Simulation summary

O3-NaCrO2 (-2% uniaxial strain along [1-100]) was studied in PBEsol (remark: not the ground state), where its largest spin moment on one atom equals 2.821 μB, its energy relative to the unstrained cell equals 3.495 meV/atom and its uniaxial stress, positive in tension equals -5.441 GPa.
Cu4VNi3O8 (R-3m) was studied in r2SCAN, where its largest spin moment on one atom equals 1.550 μB.
Within r2SCAN, Na3Fe2ZnF9 (P4/mmm) is found to have a largest spin moment on one atom of 3.700 μB.
In experiments on MnO2 (P42/mnm), the ordered moment is 2.34 μB (rutile, for Mn, neutron scattering). Within PBE, β-MnO2 (P42/mnm) (remark: not the ground state) is found to have a largest spin moment on one atom of 2.557 μB.
Sr2HfMnO6 (P4/mmm) was studied in PBE (remark: not the ground state), where its largest spin moment on one atom equals 2.736 μB.
Within r2SCAN, KCuNiF5 (Imma) is found to have a largest spin moment on one atom of 1.730 μB.
HgFeAl4O8 (F-43m) was studied in PBEsol, where its largest spin moment on one atom equals 3.511 μB.
CrGeAs (Pbca) was studied in PBE, where its largest spin moment on one atom equals 2.710 μB.